DFT results

crystal  symmetry  experimental value  functional  volume [Å³/atom]
W  Im-3m  volume = 15.85 Å³/atom (298 K, diffraction)  CHGNet 0.3.0 (machine-learned potential)  16
Si3C2Ge  I-4m2  -  DFT-LDA  13